Simulation summary

* C₄H₅N₂O₃P in P2₁/c, at 1 gigapascals: HSE06+D3(BJ) calculated band gap 3.87 eV
* Bi₂Te₃ in R3̄m, at 1 gigapascals: MS-B86bl volume 32.1 Å³ per atom [experiment: Bi2Te3 (R-3m) at ambient pressure: volume = 33.87 Å³/atom (diffraction)]
* HgBe₇S₅Se₃ in P3m1: r²SCAN density 4.102 g/cm³, mean distance to the nearest neighbour 2.162 Å, lattice constant a 3.591 Å, lattice constant c 23.95 Å, mean distance from the Hg site to its 4 nearest neighbours 2.502 Å
* ilmenite-type ZnSnO₃ in R3̄: r²SCAN volume 11.5 Å³ per atom
* MnCu4ZnInGa in P4/mmm: PBEsol+SOC density of states within about 0.2 eV of the Fermi level 0.365 states/eV per atom, largest spin moment on one atom 3.280 μB, largest orbital moment on one atom, in size 0.004 μB
* epsilon-Cu₃Sn in Pmmn, uniaxial [010] strain of -2.4%: r²SCAN volume 14.0 Å³ per atom [experiment: unstrained Cu3Sn (Pmmn): volume = 14.05 Å³/atom (diffraction)]
* NaAuO2 in C2/m: MACE-MPA-0 (machine-learned potential) volume 14.3 Å³ per atom
* HgBrI in Cmc2₁, at 4 gigapascals: rev-vdW-DF2 calculated band gap 0.94 eV [experiment: HgBrI (alloy, Cmc21) at ambient pressure: band gap = 2.7 eV (approximate absorption edge from UV-vis diffuse reflectance)]
* Co3Pt5 in Pmm2, on the lattice of Co3Ni5: r²SCAN net moment 0.85 μB per atom
* W₂Ru₅Al in Amm2: PET-OMat-S (machine-learned potential) (remark: without LO-TO splitting) top optical phonon 331 cm⁻¹
* InCr4NiSe8 in F-43m: GGA-PBEsol (remark: doubtful) volume 20.2 Å³ per atom
* Hf₄TiNbN₆ in P3m1, [0001], [11̄00] shear strain component = +3.6%: GGA-PBEsol density of states within about 0.4 eV of the Fermi level 0.334 states/eV per atom, energy relative to the unstrained cell 10.07 meV/atom, shear stress 8.271 GPa